## zincblende cadmium oxide
DFT (PBE) results
volume per atom: 17 Å^3/atom
lab value: CdO (Fm-3m): volume 12.95 Å³/atom (diffraction)

## CaCu5-type lanthanum pentanickel, biaxial ε_∥ = -1.6%, (0001) plane
PW91 results
net magnetic moment μ: 0.2 μB/atom